Calculated properties

compound & symmetry & case & functional & calculated band gap [eV] & expt. \\
\hline
3R-WS2 & - & sheet, 5 layers thick & LDA & 0.9 & WS2 (3-layer polytype, R3m): optical gap 1.7 eV (nanostructure, 2 layers, photoluminescence) \\
PbZnPF (1 0 0) & P4/nmm & t_film = 4.0 Å & HSE06@PBE & 2.2 & - \\
gamma-GaSe & - & sheet, 2 layers thick & PBE+D4 & 1.5 & GaSe (R3m): band gap 3.5 eV (film, doped, 1 layer, 77 K, Scanning tunnelling spectroscopy) \\
defect chalcopyrite ZnIn2Te4 & - & - & HSE06@PBE & 1.4 & band gap 1.4 eV (roughly, a direct gap, at an unstated temperature, by optical absorption) \\